First-principles data

We ran r²SCAN on orthorhombic Na₂ZnSi₂O₆ (Fdd2, orthorhombic) and found that its E_f is -2.55 eV per atom.
We ran r²SCAN on antifluorite Sr₂Si and found that its E_f is -0.46 eV per atom. Experiment gives Sr2Si (Pnma) a formation enthalpy of -0.4115 eV/atom (powder, 298 K, Knudsen effusion mass spectrometry and weight loss).
When monoclinic P₂O₅ (P2₁, monoclinic) is calculated with r²SCAN+rVV10, the E_f is -2.10 eV per atom. Experiment gives P4O10 (phase not stated) a formation enthalpy of -2984 kJ/mol, or -2.209 eV/atom (298 K).
When monoclinic KNaV₂O₆ (C2/c, monoclinic) is calculated with r²SCAN+U, the E_f is -2.42 eV per atom.
When Tl2AgBSe4 (P-1) is calculated with GGA-PBEsol, the E_f is -0.18 eV per atom.
When BaPb(CO3)2 (Pm) is calculated with r²SCAN+rVV10, the E_f is -1.99 eV per atom.
We ran GGA-PBE on tetragonal Be₅CN₂ (I4̄m2, tetragonal) and found that its E_f is -0.64 eV per atom.
We ran GGA-PBE on triclinic Sc₂Zr₅O₁₃ (P1, triclinic) and found that its E_f is -3.41 eV per atom.